Simulation summary

r2SCAN meta-GGA run on Cs3RbCu2P2 (Pm), -3.6% biaxial strain in the (100) plane, other dimensions held (remark: without LO-TO splitting) finished: highest phonon wavenumber at q = 0 (without LO–TO splitting) = 356 1/cm
PET-MAD-S 1.6 (machine-learned potential) run on FrScTe₂ (No. 194) (remark: without LO-TO splitting) finished: highest phonon wavenumber at q = 0 (without LO–TO splitting) = 235 1/cm
DFT (PBEsol) run on TiMoN₂ (No. 141) (remark: without LO-TO splitting) finished: highest phonon wavenumber at q = 0 (without LO–TO splitting) = 584 1/cm
BEEF-vdW run on NiAs-type AlAs (No. 194), -1% uniaxial strain along [0001] (remark: without LO-TO splitting) finished: highest phonon wavenumber at q = 0 (without LO–TO splitting) = 397 1/cm [measured: unstrained AlAs (zinc blende, F-43m): highest zone-centre phonon = 363 cm⁻¹ (Raman)]
CHGNet 0.3.0 (machine-learned potential) run on Cu₂In (No. 63), +1% biaxial strain in the (001) plane (remark: without LO-TO splitting) finished: highest phonon wavenumber at q = 0 (without LO–TO splitting) = 204 1/cm
DFT (PBEsol) run on Li₃Cl₂At (No. 44), -1.2% biaxial strain in the (001) plane (remark: without LO-TO splitting) finished: highest phonon wavenumber at q = 0 (without LO–TO splitting) = 385 1/cm
r2SCAN meta-GGA run on Sc₃Cu₂Zn (No. 123), +0.5% uniaxial strain along [110] (remark: without LO-TO splitting) finished: highest phonon wavenumber at q = 0 (without LO–TO splitting) = 240 1/cm
HSE06 hybrid DFT run on CsLiSnBr4Cl2 (C2), -3% biaxial strain in the (001) plane, other dimensions held (remark: without LO-TO splitting) finished: highest phonon wavenumber at q = 0 (without LO–TO splitting) = 305 1/cm
DFT (PBEsol) run on B4CO4 (I-4), at 10 GPa (remark: without LO-TO splitting) finished: highest phonon wavenumber at q = 0 (without LO–TO splitting) = 1204 1/cm
DFT (PBEsol) run on NbWMo₂Si₈ (No. 47) (remark: without LO-TO splitting) finished: highest phonon wavenumber at q = 0 (without LO–TO splitting) = 433 1/cm
r2SCAN meta-GGA run on Y4Te3 (R-3m) (remark: without LO-TO splitting) finished: highest phonon wavenumber at q = 0 (without LO–TO splitting) = 182 1/cm
r²SCAN+D3(BJ) run on PN₂F₅ (No. 1) (remark: doubtful; without LO-TO splitting) finished: highest phonon wavenumber at q = 0 (without LO–TO splitting) = 2417 1/cm
MACE-MPA-0 (machine-learned potential) run on L12 MnPt₃, +1% biaxial strain in the (111) plane (remark: without LO-TO splitting) finished: highest phonon wavenumber at q = 0 (without LO–TO splitting) = 187 1/cm
DFT (PBEsol) run on In₂AlN₃ (No. 156), -1% biaxial strain in the (0001) plane (remark: without LO-TO splitting) finished: highest phonon wavenumber at q = 0 (without LO–TO splitting) = 742 1/cm
r2SCAN meta-GGA run on Cr2ZnB (P63/mmc) (remark: without LO-TO splitting) finished: highest phonon wavenumber at q = 0 (without LO–TO splitting) = 753 1/cm
DFT-LDA run on ordered InI₀.₅Br₀.₅ (No. 2) (remark: without LO-TO splitting) finished: highest phonon wavenumber at q = 0 (without LO–TO splitting) = 204 1/cm
PET-OMat-S (machine-learned potential) run on Ca₃YLu₂Co₆ (No. 65) (remark: without LO-TO splitting) finished: highest phonon wavenumber at q = 0 (without LO–TO splitting) = 208 1/cm
HSE06 hybrid DFT run on Pb₄CGe₃ (No. 38) (remark: without LO-TO splitting) finished: highest phonon wavenumber at q = 0 (without LO–TO splitting) = 740 1/cm
DFT (PBEsol) run on Al5P2Sb3 (R3m) (remark: without LO-TO splitting) finished: highest phonon wavenumber at q = 0 (without LO–TO splitting) = 431 1/cm
r2SCAN meta-GGA run on β-TeO₃, -3% biaxial strain in the (11-20) plane (remark: without LO-TO splitting) finished: highest phonon wavenumber at q = 0 (without LO–TO splitting) = 883 1/cm
Tersoff (force field) run on 15R-SiC, +0.8% uniaxial strain along [11-20] (remark: without LO-TO splitting) finished: highest phonon wavenumber at q = 0 (without LO–TO splitting) = 971 1/cm [measured: unstrained SiC (15R, R3m): highest zone-centre phonon = 965 cm⁻¹ (Raman)]
HSE06 hybrid DFT run on BaBiSe₃ (No. 74) (remark: without LO-TO splitting) finished: highest phonon wavenumber at q = 0 (without LO–TO splitting) = 188 1/cm
r2SCAN meta-GGA run on InGa₃As₂P₂ (No. 38) (remark: without LO-TO splitting) finished: highest phonon wavenumber at q = 0 (without LO–TO splitting) = 346 1/cm
DFT (PBEsol) run on SrBaCu₂As₂ (No. 164) (remark: without LO-TO splitting) finished: highest phonon wavenumber at q = 0 (without LO–TO splitting) = 197 1/cm